First-principles data

Q: What does SevenNet-l3i5 (machine-learned potential) give for VSnS3Se [No. 8] (remark: doubtful: it includes the strain energy of another functional's geometry)?
A: The energy of formation is -0.5 eV per atom.

Q: What does r2SCAN give for the neutral Zr vacancy (V_Zr) in ZrTi3Si4 [No. 36] (32-atom cell)?
A: The density of states within about 0.4 eV of the Fermi level is 0.449 states/eV per atom.

Q: What does PBEsol give for Cr6Cu2CN [No. 225]?
A: The energy of formation is 0.0 eV per atom.

Task: estimate the r2SCAN result for 6R-CaGe2 [R-3m].
Answer: lattice constant a 4.004 Å and lattice constant c 30.37 Å
When it is measured, a = 3.99, c = 30.645 Å (6-layer polytype, powder, X-ray diffraction).